formula & symmetry & method & calculated VBM–CBM gap [eV] & experiment \\
\hline
rhombohedral chromium silicon tritelluride (CrSiTe3) & No. 148 & DFT-HSE06 & 0.92 & band gap = 0.4 eV (layered rhombohedral R-3, single crystal, 300 K, UV-visible absorption) \\
CrIrSi2 & Pnma & DFT-r2SCAN & 0.00 & - \\
cubic silicon dicarbodiimide (Si(CN2)2) & No. 224 & DFT-HSE06 & 5.56 & - \\
tetragonal HfTa2SiB2O12 & No. 109 & DFT-HSE06 & 5.11 & - \\
trigonal BiPa2S6 & No. 147 & DFT-HSE06 & 0.66 & - \\
tetragonal BeO6 & No. 122 & DFT-HSE06 & 3.48 & - \\
monoclinic BiGeSe4 & No. 14 & r2SCAN+rVV10 & 1.10 & - \\
cubic TiAuGa & No. 216 & DFT-r2SCAN & 0.74 & - \\
monoclinic Sc2RhSi2 & No. 12 & DFT-r2SCAN & 0.00 & - \\
monoclinic Na3Mg2Hf2O6N & No. 12 & DFT-r2SCAN & 2.89 & - \\
BaW2O7 & P21/c & DFT-r2SCAN & 3.56 & - \\
hexagonal Rb2Ba5MgFe4W2O19 & No. 186 & r2SCANh & 2.93 & - \\